Calculated properties

Task: estimate the r2SCAN+D3(BJ) result for ScAlO₃ (space group R3̄c).
Answer: V/N 9.3 A^3/atom
In the lab, ScAlO3 (Pnma) shows a volume of 9.30 Å³/atom (283 K, diffraction).

Q: What does PBEsol give for SrCdAsBr (space group Pmm2) (using the SrCdAsI cell parameters)?
A: The average nearest-neighbor distance ⟨d_NN⟩ is 2.763 angstrom and the mean distance between the bromine site and the 4 closest atoms is 3.207 angstrom.

Task: estimate the PBEsol result for Ge₂Ga₂Te₅ (space group P3̄m1) (-1.6% biaxial strain parallel to (0001)) (remark: doubtful).
Answer: electronic DOS in a window of about ±0.2 eV centered on the Fermi energy 0.408 states/eV per atom

Task: estimate the LDA result for Ta₃VO₁₀ (space group Pm) (+2.4% biaxial strain parallel to (001)).
Answer: a 3.940 angstrom, cell parameter along the b axis 3.843 angstrom, c-axis lattice parameter 12.38 angstrom, density 6.677 g cm⁻³, average nearest-neighbor distance ⟨d_NN⟩ 1.838 angstrom and smallest first-neighbour distance of tantalum 1.820 angstrom